{"compound": "IrCo3Sc2", "space_group": "No. 166", "method": "mBEEF", "calculated band gap [eV]": 0.00}
{"compound": "Ba2CdO3", "space_group": "Immm", "method": "DD-r²SCANH", "calculated band gap [eV]": 3.73}
{"compound": "Ag2In2Te3Se", "space_group": "C2", "method": "HISS+SOC", "calculated band gap [eV]": 1.15}
{"compound": "Sn4S5Se3", "space_group": "No. 156", "method": "r²SCAN+D3(BJ)", "calculated band gap [eV]": 1.36, "measured": "SnS1.25Se0.75 (alloy, P-3m1): optical gap = 1.71 eV (300 K, piezoreflectance)"}
{"compound": "La4Ba3O9", "space_group": "No. 146", "method": "HISS+SOC", "calculated band gap [eV]": 4.97}
{"compound": "SnInLaY", "space_group": "No. 216", "system": "on the lattice of CaLaInSn", "method": "HSE06", "calculated band gap [eV]": 0.00}
{"compound": "MnSrCs2Br6", "space_group": "No. 225", "method": "evGW0@r²SCAN", "calculated band gap [eV]": 5.86}
{"compound": "MgCd3S4", "space_group": "I-42m", "method": "evGW0@PBEsol", "calculated band gap [eV]": 2.76}
{"compound": "VYO4", "space_group": "No. 88", "system": "on the lattice of ScVO4", "method": "BEEF-vdW", "calculated band gap [eV]": 2.76, "measured": "unstrained VYO4 (I41/amd): band gap = 3.8 eV"}
{"compound": "Al2AsSb", "space_group": "R3m", "method": "B3PW91", "calculated band gap [eV]": 1.73}
{"compound": "CdHgSTe", "space_group": "Cm", "method": "LDA", "calculated band gap [eV]": 0.00}
{"compound": "In5Ga2P3As4", "space_group": "R3m", "method": "r²SCAN50", "calculated band gap [eV]": 2.78}
{"compound": "BCl3", "space_group": "No. 176", "system": "at 4 GPa", "method": "DD-r²SCANH", "calculated band gap [eV]": 7.41}
{"compound": "PtNa2Se2", "space_group": "No. 36", "system": "+2.4% uniaxial strain along [010]", "method": "evGW@r²SCAN", "calculated band gap [eV]": 2.34}
{"compound": "Rb2TeF4Br2", "space_group": "I4/mmm", "method": "TASK", "calculated band gap [eV]": 3.01}
{"compound": "SbNS2Cl6", "space_group": "No. 71", "system": "at 0.5 GPa", "method": "HISS", "calculated band gap [eV]": 3.30}